{"compound": "In2Pd", "space_group": "I4/mcm, No. 140", "system": "-0.8% biaxial strain in the (100) plane", "method": "DFT (r2SCAN)", "near-Fermi-level density of states (DOS, window half-width ≈ 0.2 eV) [states/eV per atom]": 0.356, "strain energy Es [meV atom⁻¹]": 1.071, "average in-plane normal stress (+ tensile, − compressive) [GPa]": -0.885}
{"compound": "AlZrZnSn", "space_group": "Pmmm", "method": "DFT (r2SCAN)", "near-Fermi-level density of states (DOS, window half-width ≈ 0.2 eV) [states/eV per atom]": 0.432, "avg. Fermi velocity vF [10⁵ m/s]": 6.286, "direction-averaged ωp [eV]": 6.171, "bulk resistivity × MFP, directional mean [10⁻¹⁶ Ω m²]": 10.84}
{"compound": "Fe2CoPtNi2", "space_group": "P4mm", "method": "r2SCAN+rVV10", "near-Fermi-level density of states (DOS, window half-width ≈ 0.2 eV) [states/eV per atom]": 0.766, "spin polarisation near the Fermi level [%]": -61.93, "maximum local spin moment [μ_B]": 3.033}
{"compound": "Ni6CuNb", "space_group": "Cmmm, No. 65", "system": "-2% biaxial strain in the (001) plane", "method": "r2SCAN+SOC", "near-Fermi-level density of states (DOS, window half-width ≈ 0.2 eV) [states/eV per atom]": 0.955, "strain energy Es [meV atom⁻¹]": 9.974, "average in-plane normal stress (+ tensile, − compressive) [GPa]": -7.278}
{"compound": "MoP2", "space_group": "C2/m, No. 12", "system": "+1.5% biaxial strain in the (001) plane", "method": "hybrid DFT (HSE06)", "near-Fermi-level density of states (DOS, window half-width ≈ 0.2 eV) [states/eV per atom]": 0.147, "strain energy Es [meV atom⁻¹]": 7.902, "average in-plane normal stress (+ tensile, − compressive) [GPa]": 5.702}
{"compound": "CsC2", "space_group": "I4/mmm, No. 139", "method": "DFT (PBEsol)", "near-Fermi-level density of states (DOS, window half-width ≈ 0.2 eV) [states/eV per atom]": 0.540, "avg. Fermi velocity vF [10⁵ m/s]": 4.285, "direction-averaged ωp [eV]": 3.205, "basal-plane Drude plasma energy ħω_p [eV]": 0.460, "c-axis Drude plasma frequency [eV]": 5.514, "bulk resistivity × MFP, directional mean [10⁻¹⁶ Ω m²]": 22.36}
{"compound": "MoTaNb2", "space_group": "C2/m, No. 12", "method": "LDA (VWN)", "near-Fermi-level density of states (DOS, window half-width ≈ 0.2 eV) [states/eV per atom]": 1.123, "avg. Fermi velocity vF [10⁵ m/s]": 5.364}
{"compound": "Ga5P4Bi", "space_group": "R3m, No. 160", "method": "r2SCAN+SOC", "near-Fermi-level density of states (DOS, window half-width ≈ 0.2 eV) [states/eV per atom]": 0.107}
{"compound": "AlLi8", "space_group": "I4/mmm, No. 139", "system": "on the lattice of Ag8Al", "method": "HSE03", "remark": "doubtful", "near-Fermi-level density of states (DOS, window half-width ≈ 0.2 eV) [states/eV per atom]": 0.339}
{"compound": "VTi2WC4", "space_group": "R3m, No. 160", "method": "DFT (PBEsol)", "near-Fermi-level density of states (DOS, window half-width ≈ 0.2 eV) [states/eV per atom]": 0.416, "Voigt–Reuss–Hill shear modulus [GPa]": 210.9, "E_Hill [GPa]": 515.8, "elastic stiffness constant C11 [GPa]": 588.0, "elastic stiffness constant C12 [GPa]": 152.5, "elastic stiffness constant C13 [GPa]": 191.7}
{"compound": "Bi3Y4Sb", "space_group": "Cmmm, No. 65", "method": "DFT (LDA)", "near-Fermi-level density of states (DOS, window half-width ≈ 0.2 eV) [states/eV per atom]": 0.149}
{"compound": "TiP", "space_group": "P-6m2, No. 187", "method": "DFT (r2SCAN)", "near-Fermi-level density of states (DOS, window half-width ≈ 0.2 eV) [states/eV per atom]": 0.322, "avg. Fermi velocity vF [10⁵ m/s]": 3.772, "spin polarisation near the Fermi level [%]": 15.97, "maximum local spin moment [μ_B]": 0.629}
{"compound": "TiCu2Si", "space_group": "F-43m", "method": "WC", "near-Fermi-level density of states (DOS, window half-width ≈ 0.2 eV) [states/eV per atom]": 0.565, "avg. Fermi velocity vF [10⁵ m/s]": 3.245}
{"compound": "Nb2Ta2CN", "space_group": "Imm2, No. 44", "method": "hybrid DFT (HSE06)", "near-Fermi-level density of states (DOS, window half-width ≈ 0.2 eV) [states/eV per atom]": 0.623}
{"compound": "PbGeSi", "space_group": "C2/m, No. 12", "method": "DFT (PBEsol)", "near-Fermi-level density of states (DOS, window half-width ≈ 0.2 eV) [states/eV per atom]": 0.140, "Voigt–Reuss–Hill shear modulus [GPa]": 27.98, "E_Hill [GPa]": 71.51, "νH": 0.278, "polycrystalline longitudinal elastic wave velocity vl [km s⁻¹]": 3.784, "vt (polycrystal) [km s⁻¹]": 2.099}
{"compound": "SnPt2La", "space_group": "R-3m, No. 166", "system": "on the lattice of LaPt2Ga", "method": "vdW-DF2", "near-Fermi-level density of states (DOS, window half-width ≈ 0.2 eV) [states/eV per atom]": 0.661, "avg. Fermi velocity vF [10⁵ m/s]": 5.601}
{"compound": "PbHfSe3Te", "space_group": "P3m1, No. 156", "system": "+0.8% biaxial strain in the (0001) plane", "method": "r2SCAN+D3(BJ)", "near-Fermi-level density of states (DOS, window half-width ≈ 0.2 eV) [states/eV per atom]": 0.163, "strain energy Es [meV atom⁻¹]": 1.131, "average in-plane normal stress (+ tensile, − compressive) [GPa]": 0.833}
{"compound": "ordered TiCuIn0.5Ga0.5", "space_group": "P-6m2, No. 187", "method": "hybrid DFT (HSE06)", "near-Fermi-level density of states (DOS, window half-width ≈ 0.2 eV) [states/eV per atom]": 0.524}
{"compound": "ordered Hf0.5Zr0.5Au", "space_group": "P4mm, No. 99", "method": "DFT (PBEsol)", "near-Fermi-level density of states (DOS, window half-width ≈ 0.2 eV) [states/eV per atom]": 0.510, "avg. Fermi velocity vF [10⁵ m/s]": 4.752, "Voigt–Reuss–Hill shear modulus [GPa]": 66.72, "E_Hill [GPa]": 174.4, "elastic stiffness constant C11 [GPa]": 201.6, "elastic stiffness constant C12 [GPa]": 126.7}
{"compound": "AgCu2", "space_group": "P63/mmc", "method": "DFT (PBEsol)", "near-Fermi-level density of states (DOS, window half-width ≈ 0.2 eV) [states/eV per atom]": 0.291, "direction-averaged ωp [eV]": 8.452, "basal-plane Drude plasma energy ħω_p [eV]": 8.493, "c-axis Drude plasma frequency [eV]": 8.368, "bulk resistivity × MFP, directional mean [10⁻¹⁶ Ω m²]": 7.794, "in-plane ρ0 × λ (⊥ c) [10⁻¹⁶ Ω m²]": 7.553}
{"compound": "La2Zn", "space_group": "Cmcm, No. 63", "method": "HSEsol", "near-Fermi-level density of states (DOS, window half-width ≈ 0.2 eV) [states/eV per atom]": 0.899}
{"compound": "MnSi2", "space_group": "P6222, No. 180", "method": "DFT (r2SCAN)", "near-Fermi-level density of states (DOS, window half-width ≈ 0.2 eV) [states/eV per atom]": 0.273, "spin polarisation near the Fermi level [%]": 99.92, "maximum local spin moment [μ_B]": 1.195}
{"compound": "RuW", "space_group": "Pmma, No. 51", "system": "on the lattice of WPt", "method": "DFT (LDA)", "near-Fermi-level density of states (DOS, window half-width ≈ 0.2 eV) [states/eV per atom]": 1.236, "avg. Fermi velocity vF [10⁵ m/s]": 3.510}
{"compound": "Au2AgIn2Sn", "space_group": "P-4m2", "system": "-0.75% biaxial strain in the (001) plane", "method": "DFT (r2SCAN)", "near-Fermi-level density of states (DOS, window half-width ≈ 0.2 eV) [states/eV per atom]": 0.334, "average in-plane normal stress (+ tensile, − compressive) [GPa]": -0.309}
{"compound": "V4WZr", "space_group": "F-43m, No. 216", "method": "DFT (PBEsol)", "near-Fermi-level density of states (DOS, window half-width ≈ 0.2 eV) [states/eV per atom]": 1.458, "Voigt–Reuss–Hill shear modulus [GPa]": 29.46, "E_Hill [GPa]": 84.22, "elastic stiffness constant C11 [GPa]": 230.9, "elastic stiffness constant C12 [GPa]": 182.0, "elastic stiffness constant C44 [GPa]": 33.39}
{"compound": "CuZnV2", "space_group": "P4mm, No. 99", "method": "DFT (PBEsol)", "near-Fermi-level density of states (DOS, window half-width ≈ 0.2 eV) [states/eV per atom]": 0.967, "avg. Fermi velocity vF [10⁵ m/s]": 3.294, "direction-averaged ωp [eV]": 5.000, "basal-plane Drude plasma energy ħω_p [eV]": 5.701, "c-axis Drude plasma frequency [eV]": 3.163, "bulk resistivity × MFP, directional mean [10⁻¹⁶ Ω m²]": 7.565}
{"compound": "RhPdCaP2", "space_group": "I-4m2, No. 119", "system": "on the lattice of CaPdNiP2", "method": "hybrid DFT (HSE06)", "near-Fermi-level density of states (DOS, window half-width ≈ 0.2 eV) [states/eV per atom]": 0.319}
{"compound": "LaBa3", "space_group": "P-6m2, No. 187", "method": "vdW-DF3-opt1", "near-Fermi-level density of states (DOS, window half-width ≈ 0.2 eV) [states/eV per atom]": 1.437, "avg. Fermi velocity vF [10⁵ m/s]": 2.249}
{"compound": "InAgSe2", "space_group": "R-3m, No. 166", "system": "-0.75% biaxial strain in the (11-20) plane", "method": "r2SCAN+D4", "near-Fermi-level density of states (DOS, window half-width ≈ 0.2 eV) [states/eV per atom]": 0.215, "avg. Fermi velocity vF [10⁵ m/s]": 3.592, "strain energy Es [meV atom⁻¹]": 0.878, "average in-plane normal stress (+ tensile, − compressive) [GPa]": -0.853}
{"compound": "AlB2-type CrB2", "system": "+2.25% shear strain between [1-100] and [11-20]", "method": "MS-B86bl", "near-Fermi-level density of states (DOS, window half-width ≈ 0.2 eV) [states/eV per atom]": 0.439, "avg. Fermi velocity vF [10⁵ m/s]": 3.304, "spin polarisation near the Fermi level [%]": 59.72, "maximum local spin moment [μ_B]": 1.989, "strain energy Es [meV atom⁻¹]": 2.828, "τ [GPa]": 4.970, "measured": "unstrained CrB2 (hexagonal C32 (AlB2-type), P6/mmm): ordered moment = 0.5 μB (single crystal, for Cr, neutron scattering)"}
{"compound": "Al4La", "space_group": "I4/mmm, No. 139", "method": "DFT (LDA)", "near-Fermi-level density of states (DOS, window half-width ≈ 0.2 eV) [states/eV per atom]": 0.492}
{"compound": "Pt3Li2", "space_group": "P-3m1", "system": "on the lattice of Pt3Ag2", "method": "hybrid DFT (HSE06)", "near-Fermi-level density of states (DOS, window half-width ≈ 0.2 eV) [states/eV per atom]": 0.265}